Experimentally, RbAu (Pm-3m) has a density of 6.78 g/cm³ (CsCl type). r²SCAN gives RbAu [No. 221] a ρ of 6.82 g/cm³ and a cohesive energy of 2.39 eV atom⁻¹.

PBE predicts that RbSnAs [P63mc] has an enthalpy of formation of -0.4 eV atom⁻¹.

HSE06 gives BaSc2OF6 [Cmcm] a theoretical minimum direct band gap of 6.86 eV.

r2SCAN+rVV10 gives (NH4)2MnCl6 [No. 87] an enthalpy of formation of -0.9 eV atom⁻¹.

PBE predicts that CeOsSi2 [No. 71] has a cell volume per atom of 19 A^3/atom.

When Rb2UO4 (I4/mmm) is measured, the formation enthalpy is -1922.7 kJ/mol (298.15 K, solution calorimetry). r²SCAN predicts that Rb2UO4 [I4/mmm] has an enthalpy of formation of -2.8 eV atom⁻¹.

r2SCAN+rVV10 predicts that B2SeS [R-3m] has an enthalpy of formation of -0.3 eV atom⁻¹.

r²SCAN predicts that Fe4SiP [P-6] has a magnetic moment of 1.3 μB/atom.

r²SCAN gives V5Be2B4 [No. 71] a ρ of 5.11 g/cm³, a signed distance to the hull of all other phases (positive above) of 117 meV atom⁻¹, a cohesive energy of 5.68 eV atom⁻¹ and an electronic DOS g(EF) of 0.43 per eV per atom.

r²SCAN predicts that RhPdIn2 [No. 123] has a magnetic moment of 0.0 μB/atom.

In the lab, Ba2FeReO6 (I4/mmm) shows a saturation moment per atom of 0.3 μB (high-field magnetization). r2SCAN+U predicts that Ba2FeReO6 [No. 139] has a maximum atomic magnetic moment μ_max of 3.46 μB, a μ0M of 0.26 T, a magnitude of the spin polarization at the Fermi level of 100 % and a magnetic energy difference ΔE = E_other − EFM (lowest-energy other order) of 39 meV per magnetic atom.

r2SCAN+rVV10 gives Rb2AgInBr6 [No. 87] a cell volume per atom of 32 A^3/atom.

Experiment gives HBr(H2O)2 (solid, P21/c) a density of 2.11 g/cm³ (258 K). r2SCAN+rVV10 predicts that (H3O)Br·H2O [No. 2] has a ρ of 2.28 g/cm³, a signed distance to the hull of all other phases (positive above) of 8 meV atom⁻¹ and a cohesive energy of 3.28 eV atom⁻¹.

r2SCAN+rVV10 predicts that AcICl3 [No. 4] has a theoretical minimum direct band gap of 1.75 eV.

r2SCAN+rVV10 gives BiCdO2Cl [No. 99] a magnetic moment of 0.0 μB/atom.

r2SCAN+rVV10 predicts that Li3AgGe [No. 194] has an electronic DOS g(EF) of 0.213 per eV per atom.